DFT results

Ca₃Ru₂Au (P4/mmm, #123) | HSE06 (remark: doubtful) | net magnetic moment: 0.50 μB/atom
Pb₃Hf₂ZrO₉ (P3m1, #156) | PBEsol | formation energy: -2.56 eV/atom
In₄AlP₄Sb (Imm2, #44), under uniaxial strain of -0.75% in the [010] direction | r²SCAN+rVV10 | volume: 25.9 Å³/atom
Sc₃AuO₆ (P1̄, #2) | PBEsol | hole mass (harmonic mean over directions): 1.687 m_e | shear modulus (Hill average): 76.73 GPa | Young's modulus (Hill average): 201.2 GPa | Poisson's ratio (Hill average): 0.311 | longitudinal speed of sound in a polycrystal: 6.670 km/s | transverse speed of sound in a polycrystal: 3.494 km/s
NiAu2In4 (R-3m) | PBEsol | lowest optical phonon at the zone centre (negative if imaginary): 55.92 cm⁻¹
MgGaTlSe₂Te₂ (C2, #5) | vdW-DF | volume: 34.3 Å³/atom
SnTe (tin telluride) (Cmcm, #63) | rev-vdW-DF2 (remark: doubtful: it relaxed to a cell whose proportions differ from the given one's by over 8%) | density of states within about 0.2 eV of the Fermi level: 0.254 states/eV per atom | mean Fermi velocity: 5.458 10⁵ m/s
FeSi-type cobalt monosilicide, under uniaxial strain of -2.4% in the [110] direction | r²SCAN (remark: without LO-TO splitting) | highest zone-center phonon frequency: 458 cm-1; vs experimental value: unstrained CoSi (B20 cubic, P213): highest zone-centre phonon 423.4 cm⁻¹ (single crystal, 40 K, inelastic neutron scattering)
LiSrN (P4₂/mmc, #131) | HSE06 (remark: doubtful: it includes the strain energy of another functional's geometry) | formation energy: -0.50 eV/atom
In₂SiS (R3̄m, #166) | r²SCAN+SOC | theoretical band gap: 0.00 eV
Zr₃HfN₂ (Amm2, #38), lattice parameters set to Zr₃TiN₂ values | r²SCAN | density of states within about 0.2 eV of the Fermi level: 0.436 states/eV per atom | Drude plasma energy (mean over directions): 4.081 eV | resistivity times mean free path, ρλ (mean over directions): 14.53 10⁻¹⁶ Ω m²
hafnium indium carbide MAX phase, at 4 GPa | r²SCAN | resistivity from phonons at 300 K (in the basal plane): 8.705 μΩ cm | resistivity from phonons at 300 K (along c): 42.30 μΩ cm | electron-phonon coupling constant λ: 0.170 | electrons' mean free path at 300 K: 16.65 nm; vs experimental value: Hf2InC (211 MAX phase, P63/mmc) at ambient pressure: resistivity 55 μΩ cm (300 K); Hf2InC (P63/mmc) at ambient pressure: resistivity 19 μΩ cm (300 K)
GaAlP₂ (R3m, #160) | HSE12s | lowest optical phonon at the zone centre (negative if imaginary): 75.65 cm⁻¹
ZnCdSn₃O₈ (Cm, #8), +1.5% uniaxial deformation along [010], cell otherwise fixed | PBEsol (remark: doubtful) | mean electronic relative permittivity: 4.519 | long-wavelength refractive index (mean over directions): 2.126
Sc₂GaAlN₄ (C2/m, #12) | AM05 (remark: doubtful: it includes the strain energy of another functional's geometry) | formation energy: -1.47 eV/atom
L12 titanium trialuminide, under biaxial strain of -0.5% in the (001) plane | r²SCAN | lowest optical phonon at the zone centre (negative if imaginary): 271.4 cm⁻¹
scheelite-type barium tungstate (I4₁/a, #88), at 3 GPa | HSE03+SOC | theoretical smallest direct gap: 6.080 eV
K₂MoF₅ (P4/mmm, #123) | DSH (remark: not the ground state) | net magnetic moment: 0.38 μB/atom
Mo₂VC (P6₃/mmc, #194) | r²SCAN | volume: 13.2 Å³/atom
Sr2MgSb2 (Cmc21), -0.8% uniaxial strain along [001] | AM05 | theoretical smallest direct gap: 0.976 eV
stannite Ag₂CoSnS₄ | r²SCAN | largest spin moment on one atom: 2.370 μB
ZrTaRu₂ (P4/mmm, #123) | HSE06 | elastic Debye temperature: 364.9 K
YSc₂AlN₄ (Cmmm, #65), +3.6% biaxial strain parallel to (010), zero out-of-plane strain | rSCAN | theoretical smallest direct gap: 0.723 eV
Be₂Cd₃STe₄ (Imm2, #44) | r²SCAN | hole mass (harmonic mean over directions): 0.465 m_e | highest zone-centre vibration of the computed cell: 515.7 cm⁻¹ | energy of mixing from Be5STe4 and Cd5STe4 in the Imm2 structure: 21.22 meV/atom
Ba₂NI (R3̄m, #166) | PBEsol | hole mass (harmonic mean over directions): 1.303 m_e | shear modulus (Hill average): 17.96 GPa | Young's modulus (Hill average): 46.94 GPa | elastic constant C11: 60.92 GPa | elastic constant C12: 28.91 GPa
SnGe₂Si₅ (P4̄2m, #111), under uniaxial strain of +1% in the [001] direction | r²SCAN | theoretical band gap: 0.41 eV
CuGaCl₄ (I4̄, #82) | HSE06 | theoretical band gap: 3.93 eV
CaCd3O4 (Pm-3m) | optB86b-vdW | volume: 13.4 Å³/atom
rhombohedral lanthanum ferrite | HSE06 (remark: doubtful) | theoretical band gap: 1.94 eV
GePtO₄ (I4₁md, #109) | SG4 | hole mass (harmonic mean over directions): 1.800 m_e
Bi4O7 (P-1), +3% biaxial strain in the (100) plane, other dimensions held | r²SCAN+D4 | theoretical smallest direct gap: 1.748 eV; vs experimental value: unstrained Bi4O7 (P-1): band gap 1.89 eV (optical gap quoted from earlier work)
vacancy-ordered double perovskite rubidium hexabromostannate (Fm3̄m, #225), +2.25% biaxial strain parallel to (001), zero out-of-plane strain | PBEsol | energy relative to the unstrained cell: 2.421 meV/atom | mean in-plane stress, positive in tension: 0.532 GPa